Computed values

formula	space group	system	functional	result	measured
HfTi2N3	Immm	-2.4% uniaxial strain along [100]	DFT (PBE)	unit-cell edge length a 3.014 Å; b 4.374 Å; c-axis lattice parameter 9.337 Å; ρ 8.534 g/cm3; ⟨d_NN⟩ 2.136 Å; smallest first-neighbour distance of titanium 2.110 Å	-
CoNi3Si8	Pm-3m	-	DFT (PBE)	unit-cell edge length a 5.408 Å; ρ 4.827 g/cm3; ⟨d_NN⟩ 2.329 Å	-
Ti3Cr2Mn7	P-3m1	-	DFT (PBE)	unit-cell edge length a 4.743 Å; c-axis lattice parameter 7.780 Å	-
Ta2W3MoN6	Amm2	-	DFT (PBE)	unit-cell edge length a 5.776 Å; b 2.901 Å; c-axis lattice parameter 15.09 Å; ρ 14.36 g/cm3; ⟨d_NN⟩ 2.199 Å; smallest first-neighbour distance of nitrogen 2.180 Å	-
C14 Laves phase TiFe2	P63/mmc	-1.5% biaxial strain in the (0001) plane	DFT (PBEsol)	unit-cell edge length a 4.587 Å; c-axis lattice parameter 7.751 Å; ρ 7.504 g/cm3; ⟨d_NN⟩ 2.414 Å; smallest first-neighbour distance of titanium 2.698 Å; largest Ti–ligand distance in the first coordination shell 2.849 Å	unstrained TiFe2 (MgZn2 type, P63/mmc): a = 4.786, c = 7.81 Å (69.5 at% Fe)
ordered Mo0.5W0.5S2	P-6m2	-	rev-vdW-DF2	unit-cell edge length a 3.169 Å; c-axis lattice parameter 12.37 Å; ρ 6.298 g/cm3; ⟨d_NN⟩ 2.413 Å	-
ordered Ga0.5Al0.5P	R3m	+2.4% biaxial strain in the (0001) plane	DFT (PBEsol)	unit-cell edge length a 3.950 Å; c-axis lattice parameter 18.67 Å; ρ 3.133 g/cm3; ⟨d_NN⟩ 2.367 Å; smallest first-neighbour distance of gallium 2.366 Å; largest Ga–ligand distance in the first coordination shell 2.401 Å	-
CoNi4Si10	Immm	-	DFT (PBE)	unit-cell edge length a 3.837 Å; b 5.394 Å; c-axis lattice parameter 19.19 Å; ρ 4.805 g/cm3; ⟨d_NN⟩ 2.329 Å; smallest first-neighbour distance of nickel 2.332 Å	-
KInP2S7	C2	-1.5% biaxial strain in the (010) plane	r2SCAN meta-GGA	unit-cell edge length a 8.660 Å; b 10.16 Å; c-axis lattice parameter 6.333 Å; ρ 2.657 g/cm3; ⟨d_NN⟩ 2.198 Å; smallest first-neighbour distance of phosphorus 2.001 Å	KInP2S7 (C2): a = 8.751, b = 9.969 Å (X-ray diffraction, on the paper's own axes); unstrained KInP2S7 (phase not stated): density = 2.686 g/cm³ (single crystal, calculated from X-ray cell)
HfTiO4	P-4m2	-	DFT (PBE)	unit-cell edge length a 3.501 Å; c-axis lattice parameter 5.234 Å; ρ 7.515 g/cm3; ⟨d_NN⟩ 1.985 Å; smallest first-neighbour distance of hafnium 2.009 Å; largest Hf–ligand distance in the first coordination shell 2.009 Å	HfTiO4 (Pbcn): density = 7.21 g/cm³
WMoS2Se2	P-6m2	+1% uniaxial strain along [1-100]	r2SCAN+D3(BJ)	unit-cell edge length a 3.256 Å; c-axis lattice parameter 12.67 Å; ρ 7.207 g/cm3; ⟨d_NN⟩ 2.467 Å; smallest first-neighbour distance of molybdenum 2.416 Å; largest Mo–ligand distance in the first coordination shell 2.426 Å	-
InGaPAs	R3m	-0.75% biaxial strain in the (0001) plane	DFT-LDA	unit-cell edge length a 4.005 Å; c-axis lattice parameter 20.05 Å; ρ 5.197 g/cm3; ⟨d_NN⟩ 2.443 Å; smallest first-neighbour distance of phosphorus 2.416 Å; largest P–ligand distance in the first coordination shell 2.522 Å	-